Computed values

RS-DDH run on CO2-III, under an applied pressure of 4 GPa finished: calculated smallest direct gap = 12.17 eV
rev-vdW-DF2 run on MnTe2 [R-3m], -2.4% biaxial strain in the (0001) plane finished: strain normal to the (0001) plane = 3.201 %
r2SCAN meta-GGA run on orthorhombic BaCu3O4 [Cmmm], uniaxially strained by -0.75% along [100] (remark: doubtful: the run may have ended in a false, metastable or unconverged electronic or spin state) finished: net magnetic moment = 0.00 μB/atom
r2SCAN meta-GGA run on La2AgAs2O [C2/m] finished: volume = 22.5 Å³/atom
GGA-PBEsol run on Ba2GaSbO6 [Fm-3m] (remark: without LO-TO splitting) finished: highest zone-center phonon frequency = 718 cm-1
PET-OMat-S (machine-learned potential) run on tetragonal CaPb4Te5 [I4/m] (remark: without LO-TO splitting) finished: highest zone-center phonon frequency = 146 cm-1
r2SCAN meta-GGA run on orthorhombic TiCoSi [Pnma], uniaxially strained by +2% along [100] finished: lattice constant a = 6.221 Å, lattice constant b = 3.675 Å, lattice constant c = 6.788 Å, density = 5.773 g/cm³, mean distance to the nearest neighbour = 2.383 Å, shortest distance from Ti to its first shell of neighbours = 2.616 Å; vs lab value: TiCoSi (Pnma): a = 6.1 Å (powder, Guinier X-ray diffraction, on the paper's own axes)
r2SCAN meta-GGA run on orthorhombic Ti4Mn3Ru [Pmmm] (remark: doubtful) finished: formation energy = -0.32 eV/atom